First-principles data

tugtupite (Na4BeAlSi4O12Cl), neutral Si monovacancy, 46-atom supercell by HSE06 hybrid DFT (remark: doubtful) -> calculated max. energy gap near EF 1.905 eV, calculated electronic gap between occupied and empty levels 1.905 eV
ZnIn2TiO6 (space group R3) by HSE06 hybrid DFT -> calculated max. energy gap near EF 3.994 eV, calculated electronic gap between occupied and empty levels 3.994 eV
Sr2Sb2O7 (space group Imma), neutral O vacancy (site 1 of 3), 44-atom cell by HISS -> calculated max. energy gap near EF 2.028 eV, calculated electronic gap between occupied and empty levels 2.028 eV [expt.: undoped Sr2Sb2O7 (Imma): band gap 3.86 eV (powder, UV-vis diffuse reflectance)]
CsKZnSn (space group Ama2), neutral Sn vacancy, 32-atom cell by HSE06 hybrid DFT -> calculated max. energy gap near EF 0.581 eV, calculated electronic gap between occupied and empty levels 0.300 eV